Simulation summary

KGa [Pnma, orthorhombic] by LC-ωPBE (remark: doubtful) -> computed max. energy gap near EF 2.764 eV, computed occupied-unoccupied gap 2.764 eV
chalcopyrite copper gallium telluride [I-42d, tetragonal], Zn incorporated on the Ga sublattice (Zn_{Ga}), 1 in 8 by PBEsol+D3 -> computed max. energy gap near EF 0.470 eV, computed occupied-unoccupied gap 0.000 eV [measured: undoped CuGaTe2 (chalcopyrite, I-42d): band gap 1.23 eV]
Rb2PtBr2I4 [I4/mmm], neutral Rb interstitial, 36-atom cell by WC -> computed max. energy gap near EF 0.265 eV, computed occupied-unoccupied gap 0.000 eV
ordered WS1.5Se0.5 [Imm2, orthorhombic], neutral missing S atom (v_{S}) (site 1 of 3), 24-atom cell by HISS+SOC -> computed max. energy gap near EF 0.646 eV, computed occupied-unoccupied gap 0.646 eV
α-vanadium pentoxide, Ir incorporated on the vanadium sublattice (Ir_{V}), 1 in 8 by DD-r2SCANH -> computed max. energy gap near EF 2.613 eV, computed occupied-unoccupied gap 2.613 eV, net magnetic moment of the simulation cell (spin only) 2 Bohr magnetons, largest single-site spin moment (m_max) 0.854 Bohr magnetons [measured: undoped V2O5 (Pmmn): band gap 2.2 eV]
α-gallium nitride, vanadium incorporated on the Ga sublattice, 1 in 24 by r2SCAN meta-GGA -> computed max. energy gap near EF 1.724 eV, computed occupied-unoccupied gap 0.754 eV [measured: undoped GaN (P63mc): band gap 3.42 eV (direct)]
zinc telluride [P6422, hexagonal] by HSE06 hybrid DFT -> computed max. energy gap near EF 1.286 eV, computed occupied-unoccupied gap 1.286 eV [measured: ZnTe (sphalerite, F-43m): band gap 2.2 eV]
ordered Ga0.5Al0.5Se0.5S0.5 [P3m1, trigonal], neutral S-on-Se antisite (S_{Se}), 36-atom cell by HSE06+D3(BJ) -> computed max. energy gap near EF 2.112 eV, computed occupied-unoccupied gap 2.112 eV
AgCd2InSe4 [I-42m, tetragonal], Ga incorporated on the In sublattice (Ga_{In}), 1 in 4 by HSE06 hybrid DFT -> computed max. energy gap near EF 1.232 eV, computed occupied-unoccupied gap 1.232 eV
In3P2As [C2], neutral P-on-In antisite (site 1 of 3), 36-atom cell by r2SCAN meta-GGA -> computed max. energy gap near EF 0.415 eV, computed occupied-unoccupied gap 0.415 eV
MgSnZn2O4 [Pmm2, orthorhombic] by HSE06+D3(BJ) -> computed max. energy gap near EF 2.090 eV, computed occupied-unoccupied gap 2.090 eV
CrSCl [Pmmn], neutral S-on-Cl antisite, 24-atom cell by HSE06 hybrid DFT (remark: doubtful) -> computed max. energy gap near EF 1.512 eV, computed occupied-unoccupied gap 1.512 eV, net magnetic moment of the simulation cell (spin only) 23 Bohr magnetons, largest single-site spin moment (m_max) 3.040 Bohr magnetons
AgNCO [R-3, rhombohedral], In incorporated on the Ag sublattice (In_{Ag}), 8.33% In by HSE06 hybrid DFT -> computed max. energy gap near EF 3.786 eV, computed occupied-unoccupied gap 3.786 eV
NbBr2I2 [Immm, orthorhombic] by HSE06+D3(BJ) -> computed max. energy gap near EF 1.750 eV, computed occupied-unoccupied gap 1.750 eV
PbCd3S4 [Pm, monoclinic], As incorporated on the S sublattice (As_{S}) (next to 3 Cd), 1 in 16 by DFT-LDA -> computed max. energy gap near EF 0.852 eV, computed occupied-unoccupied gap 0.000 eV
Cs2Zn3S4 [Ibam, orthorhombic] by DD-r2SCANH -> computed max. energy gap near EF 4.964 eV, computed occupied-unoccupied gap 4.964 eV
MgMn2P2O8F2 [P-1, triclinic] by r2SCAN meta-GGA -> computed max. energy gap near EF 1.055 eV, computed occupied-unoccupied gap 1.055 eV
silicon monosulfide, neutral S-on-Si antisite (S_{Si}) in a sheet, 48-atom cell by HSE06 hybrid DFT -> computed max. energy gap near EF 0.910 eV, computed occupied-unoccupied gap 0.000 eV
pseudobrookite-type aluminum titanate, Hf incorporated on the Ti sublattice (Hf_{Ti}), 1 in 6 by DD-r2SCANH -> computed max. energy gap near EF 6.095 eV, computed occupied-unoccupied gap 6.095 eV
hexagonal YGaO3 [P63cm, hexagonal], Au incorporated on the Ga sublattice (Au_{Ga}), 1 in 6 by HSE12 -> computed max. energy gap near EF 3.836 eV, computed occupied-unoccupied gap 3.836 eV
nickel sulfate [Cmcm, orthorhombic], neutral missing S atom (v_{S}), 48-atom cell by HSE06 hybrid DFT (remark: not the ground state) -> computed max. energy gap near EF 3.289 eV, computed occupied-unoccupied gap 3.289 eV, net magnetic moment of the simulation cell (spin only) 18 Bohr magnetons, largest single-site spin moment (m_max) 1.786 Bohr magnetons
RbPb2Br5 [Fmmm, orthorhombic], Ga incorporated on the Pb sublattice (Ga_{Pb}), 1 in 8 by B3PW91 (remark: doubtful) -> computed max. energy gap near EF 1.929 eV [measured: undoped RbPb2Br5 (I4/mcm): optical gap 3.42 eV (polarized optical absorption edge)]
double perovskite Ba2MgMoO6, S incorporated on the O sublattice (S_{O}), 1 in 24 by DFT-LDA -> computed max. energy gap near EF 1.474 eV, computed occupied-unoccupied gap 1.474 eV [measured: undoped Ba2MgMoO6 (Fm-3m): band gap 2.7 eV (powder, diffuse reflectance)]
marrite (AgPbAsS3), P incorporated on the S sublattice (P_{S}) (3-fold site), 1 in 12 by DFT-LDA -> computed max. energy gap near EF 0.779 eV, computed occupied-unoccupied gap 0.000 eV
Na10Pd5S9O [Cm, monoclinic], close pair by HSE12 -> computed max. energy gap near EF 2.492 eV, computed occupied-unoccupied gap 2.492 eV
AgCuZnSiTe4 [I-4, tetragonal], Ge incorporated on the Si sublattice (Ge_{Si}), 1 in 4 by sX-LDA -> computed max. energy gap near EF 0.507 eV, computed occupied-unoccupied gap 0.507 eV
Li2HfTeO6 [R3, rhombohedral], S incorporated on the O sublattice (S_{O}) (4-fold site), 1 in 24 by optB88-vdW -> computed max. energy gap near EF 2.107 eV, computed occupied-unoccupied gap 2.107 eV [measured: undoped Li2HfTeO6 (R3): band gap 3.98 eV (powder)]
Rb2Co2NiS4 [Fmmm, orthorhombic], Fe incorporated on the Ni sublattice (Fe_{Ni}), 1 in 4 by HSE06 hybrid DFT -> computed max. energy gap near EF 2.017 eV, computed occupied-unoccupied gap 2.017 eV, net magnetic moment of the simulation cell (spin only) 10 Bohr magnetons, largest single-site spin moment (m_max) 2.074 Bohr magnetons
NaY2AgSe4 [P2/m, monoclinic] by MS0 -> computed max. energy gap near EF 1.987 eV, computed occupied-unoccupied gap 1.987 eV
Hf2PtS4Se2 [P3m1, trigonal] by r2SCAN+rVV10 -> computed max. energy gap near EF 0.725 eV, computed occupied-unoccupied gap 0.725 eV
Ga2AlP3 [Cm, monoclinic] by HSE06 hybrid DFT -> computed max. energy gap near EF 2.268 eV, computed occupied-unoccupied gap 2.268 eV
Li5ReO6 [C2/m], Cd substituting for Li (site 1 of 3), 1 in 20 by r2SCAN meta-GGA -> computed max. energy gap near EF 1.861 eV, computed occupied-unoccupied gap 0.043 eV